DFT results

[LDA] MgZn2Cd4O7 in Imm2: ΔEf = -1.46 eV atom⁻¹
[vdW-DF-cx] Rb2ThSnS4 in P2/m (remark: doubtful: it includes the strain energy of another functional's geometry): ΔEf = -1.50 eV atom⁻¹
[r2SCAN] Sc2PbZrO6 in R3: ΔEf = -3.22 eV atom⁻¹
[PBEsol] HfNi2P2 in P-3m1: ΔEf = -0.94 eV atom⁻¹
[PBEsol] Pb2Ge2PAs3 in C2: ΔEf = 0.11 eV atom⁻¹
[PET-OMat-S (machine-learned potential)] Ni2Si3 in P63/mmc: ΔEf = -0.38 eV atom⁻¹
[r2SCAN] Tl2GeCl5Br in I4mm: ΔEf = -1.08 eV atom⁻¹
[PET-OMat-S (machine-learned potential)] In3Al4P4As3 in R3m: ΔEf = -0.38 eV atom⁻¹
[SOGGA] NiCu2Sn in Amm2: ΔEf = -0.13 eV atom⁻¹; vs lab value: NiCu2Sn (alloy, Fm-3m): formation enthalpy = -56.39 kJ/mol (298 K, tin solution drop calorimetry)
[MS0] GaAl2BP4 in Amm2: ΔEf = -0.46 eV atom⁻¹
[PBEsol] Sc2TaNbSe8 in C2: ΔEf = -0.99 eV atom⁻¹
[SevenNet-0 (machine-learned potential)] Cd2MgZn3Te6 in P1: ΔEf = -0.56 eV atom⁻¹